DFT results

compound  space group  system  functional  remark  result  experimental value
rhombohedral ordered NaTa0.5Nb0.5O3  R3, #146  -  MACE-MPA-0 (machine-learned potential)  without LO-TO splitting  highest phonon wavenumber at q = 0 (without LO–TO splitting) 906 cm^-1  -
In4PAs2Sb  Pm  -0.75% biaxial strain in the (001) plane  PBEsol  -  calculated band gap 0.00 eV  -
cubic Au7Nb  Im-3m, #229  -  PBE  -  DOS within ~0.2 eV of E_F 1.447 states/eV per atom  -
SrAl2B2O7  R32  -  r²SCAN  -  heat of formation -3.11 eV per atom  -
monoclinic FeS4Sb  Cm, #8  -  PBE+D3(BJ)  -  shortest Fe–neighbor distance in the first coordination shell 2.305 angstrom; maximum first-shell Fe–neighbour separation r_max 2.329 angstrom  -
cubic Mn (elemental manganese)  Fm-3m, #225  -  PBEsol  -  volume per atom 10.3 Å³/atom  Mn (I-43m): volume 12.20 Å³/atom (diffraction)
Mn2FeO6  -  sheet  PBEsol  not the ground state  net magnetization 0.89 μB per atom  -
TiSiC2  P63mc  at 12 GPa  PBE  -  lowest ω_opt(Γ) (< 0 if imaginary) 98.41 cm^-1  -
Na2Se  P63/mmc  -  GW (G0W0@PBE)  -  calculated minimum vertical band gap 2.267 eV  -
orthorhombic O6ScSr2Ta  Pmm2, #25  [100] axis strained by +1.5%, remaining dimensions unchanged  PBE  -  E_strain 2.810 meV atom⁻¹; σ (uniaxial, tension positive) 4.526 GPa  -
hexagonal Ag2In  P63/mmc, #194  -  MS2  doubtful: it includes the strain energy of another functional's geometry  heat of formation -0.05 eV per atom  -
wadsleyite (dimagnesium silicate)  -  -1% axial strain in the [001] direction  rigid-ion Morse (force field)  -  E_strain 0.554 meV atom⁻¹; σ (uniaxial, tension positive) -1.821 GPa  -
SSeTi  -  sheet, cell parameters taken from SnSSe  r²SCAN  doubtful  valence band maximum below the vacuum level 6.19 eV  -
Bi2Se2Te  -  sheet, ε_biax = +1% in plane  PBE  -  nearest-neighbor distance averaged over all atoms 2.974 angstrom; thickness between the outermost atoms 7.228 angstrom; shortest Te–neighbor distance in the first coordination shell 3.270 angstrom; maximum first-shell Te–neighbour separation r_max 3.270 angstrom  -
MnPS3 (manganese thiophosphate)  -  sheet, cell parameters taken from MnPSe3  PBEsol  -  largest local spin magnetic moment μ_spin 4.040 Bohr magnetons  -
trigonal ordered Mg0.5Zn0.5O  P-3m1, #164  [11-20] axis strained by +2.4%, remaining dimensions unchanged  HSE06@PBE  -  calculated minimum vertical band gap 3.622 eV  Mg0.5Zn0.5O (alloy, P63mc): band gap 4.5 eV (film)
trigonal ordered Sc0.5In0.5N  P3m1, #156  5 GPa  GW (G0W0@PBE)  -  calculated minimum vertical band gap 2.360 eV  -
orthorhombic Cd2S2SeZn  Imm2, #44  -2.4% (010) biaxial strain  PBEsol  -  E_strain 8.770 meV atom⁻¹; mean in-plane stress σ_∥ (positive = tensile) -2.354 GPa  -
rhombohedral GaInO3  R-3, #148  +3.6% (0001) biaxial strain  PET-OMAD-S+D3(BJ) (machine-learned potential)  -  volume per atom 11.5 Å³/atom  unstrained GaInO3 (P63/mmc): volume 11.42 Å³/atom (diffraction)
monoclinic CrHf3N7Nb3  Cm, #8  (010) plane strained biaxially by +1.5%, remaining dimensions unchanged  LDA  -  nearest-neighbor distance averaged over all atoms 2.126 angstrom; shortest Cr–neighbor distance in the first coordination shell 1.984 angstrom; maximum first-shell Cr–neighbour separation r_max 2.301 angstrom  -
Y2GeSiO7  Cm  -0.5% biaxial strain in the (010) plane  r²SCAN  -  effective mass of electrons 0.49 m0  -
trigonal CdMgTe3Zn  P3m1, #156  -  PBEsol  -  bulk elastic modulus 42 GPa  -
alpha-trigermanium tetranitride  -  -  TPSS  doubtful: it includes the strain energy of another functional's geometry  heat of formation -0.11 eV per atom  Ge3N4 (phase not stated): formation enthalpy -67 kJ/mol (298 K)
Fe4Co  Fmmm  -1.5% uniaxial strain along [100]  PBEsol  -  unit-cell parameter a 2.747 angstrom; unit cell dimension b 3.974 angstrom; unit cell dimension c 19.89 angstrom; mass density 8.635 g cm⁻³; nearest-neighbor distance averaged over all atoms 2.412 angstrom; shortest Co–neighbor distance in the first coordination shell 2.410 angstrom  -